[LDA] MoAl4 (I4/m), (100) surface, 6.5 Å film: density of states within about 0.2 eV of the Fermi level = 0.590 states/eV per atom
[RS-DDH] rhombohedral CsHSe (R3m): computed widest gap near the Fermi level = 5.025 eV, computed gap between filled and empty levels = 5.025 eV
[HSE06] tetragonal SnZr₂Mg (I4/mmm): density of states within about 0.2 eV of the Fermi level = 0.457 states/eV per atom, mean Fermi velocity = 5.575 10⁵ m/s
[HSEsol] pseudowollastonite-type strontium metasilicate, Mn_Si center (site 2 of 2), 1 in every 6 substituted: computed widest gap near the Fermi level = 2.891 eV, computed gap between filled and empty levels = 2.891 eV, net spin moment of the cell = 3 μB, largest spin moment on one atom = 2.465 μB
[r2SCAN] orthorhombic Ni₅PdFe₆ (Cmmm): density of states within about 0.4 eV of the Fermi level = 0.616 states/eV per atom, spin polarisation near the Fermi level = -56.82 %, largest spin moment on one atom = 3.044 μB
[rev-vdW-DF2] orthorhombic SnSi₄C₃Ge₂ (Imm2), nanosheet, 1L (remark: doubtful: differences from other cells or methods may come from unequal k-meshes, smearings or other settings): density of states within about 0.2 eV of the Fermi level = 0.179 states/eV per atom
[HSE06] cubic V₃Ti (Fm3̄m), Hf_Ti center, 1 in every 8 substituted: substitution energy = 0.54 eV
[HSEsol] SrPtGa3 (Cmcm), (100) surface, 9.4 Å film: computed band gap = 0.00 eV
[LDA] Ir4RhAl5 (P4/mmm) (remark: doubtful: it includes the strain energy of another functional's geometry): formation energy = -0.99 eV/atom
[r2SCAN] tetragonal Zn₂NiRh (P4/mmm): lattice constant a = 4.076 Å, lattice constant c = 3.013 Å
[MS-B86bl] tetragonal Zr₂HfCN₂ (I4/mmm), (110) surface plane, 4.6 Å thick film: work function = 2.12 eV
[HSE06] BaAg2GeSSe3 (P1): computed widest gap near the Fermi level = 1.216 eV, computed gap between filled and empty levels = 1.216 eV
[r2SCAN] tetragonal PtIr₉W₂ (P4/mmm), neutral Va_Ir center (site 4 of 4), 48-atom supercell, referenced to the pure elements: formation energy = 2.28 eV
[r2SCAN+SOC] tetragonal ZrHfCSi (P4/mmm), (110) surface plane, 7.5 Å thick film: density of states within about 0.2 eV of the Fermi level = 0.253 states/eV per atom
[optB88-vdW] Mg2BiPO6 (Cmcm), Ge substituting for P, 1 in 4: computed widest gap near the Fermi level = 3.336 eV, computed gap between filled and empty levels = 0.240 eV
[SevenNet-l3i5 (machine-learned potential)] orthorhombic IrSrBaO₄ (Cmcm) (remark: doubtful: the cell and its end members may not have kept one structure): energy of mixing from Ba2IrO4 and Sr2IrO4 in the I4/mmm structure = 14.99 meV/atom
[r2SCAN+D3(BJ)] Li3NbO4 (I4/mmm), (100) surface, 4.1 Å film: electron affinity = 2.25 eV
[PBEsol+SOC] Fe4Co5Al3 (Imm2): density of states within about 0.4 eV of the Fermi level = 0.525 states/eV per atom, largest spin moment on one atom = 2.617 μB, largest orbital moment on one atom, in size = 0.049 μB
[PBEsol] Co₂TiSc, (110) thin film, around 8 angstroms thick, outermost scandium swapped out for magnesium: computed band gap = 0.00 eV
[r2SCAN] AgCuF6 (C2): lattice constant a = 4.863 Å, lattice constant b = 8.420 Å, lattice constant c = 4.693 Å, density = 4.933 g/cm³, mean distance to the nearest neighbour = 1.904 Å
[PBEsol] monoclinic Sn₂Ge₃STe₄ (Cm) (remark: doubtful: the cells may differ in a second way, such as a distortion that only some of them made, so their differences needn't come from the stated change): lattice constant a = 7.390 Å, lattice constant b = 4.196 Å, lattice constant c = 17.29 Å, mean distance to the nearest neighbour = 2.789 Å
[PET-OMat-S (machine-learned potential)] tetragonal AuPt₉Fe₂ (P4/mmm), Pd_Pt center (site 3 of 4), 1 in every 36 substituted: substitution energy = 0.10 eV
[r2SCAN] In2Al3P5 (C2), (100) surface, 4.4 Å film: electron affinity = 3.96 eV
[r2SCAN+D3(BJ)] orthorhombic Sn₂HfSiO₈ (Immm): computed smallest direct gap = 2.920 eV
[r2SCAN] tetragonal Cu₂AgSbSe₄ (I4̄2m), Au_Ag center, 1 in every 4 substituted: lattice constant a = 5.838 Å, lattice constant c = 11.32 Å, mean distance from the doped site to its 4 nearest neighbours = 2.600 Å, change in volume per atom = -0.201 %
[WC] defect chalcopyrite cadmium aluminum sulfide, Ge_Al center (site 2 of 2), 1 in every 10 substituted: computed widest gap near the Fermi level = 1.697 eV, computed gap between filled and empty levels = 0.000 eV [experiment: undoped CdAl2S4 (I-4): band gap = 3.82 eV (single crystal, 295 K, transmittance and reflectance)]
[rMGGAC] K2SbBr5 (C2), (100) surface, 11.8 Å film: ionization potential = 6.34 eV
[HSE06] tetragonal AlGa₂InP₄ (I4̄): computed widest gap near the Fermi level = 2.351 eV, computed gap between filled and empty levels = 2.351 eV
[PET-MAD-S 1.6 (machine-learned potential)] monoclinic ZnBeTeS (Cm): transverse speed of sound in a polycrystal = 2.853 km/s, elastic Debye temperature = 342.1 K
[HSE03] La6P5S (C2/m), (010) surface, 18.9 Å film: work function = 2.90 eV
[PET-OMAD-S (machine-learned potential)] rhombohedral AlGa₄N₂As₃ (R3m) (remark: without LO-TO splitting): highest zone-center phonon = 605 cm-1
[HSE06+D3] monoclinic hafnium triselenide (P2₁/m), nanosheet, 3-layer slab: computed smallest direct gap = 1.343 eV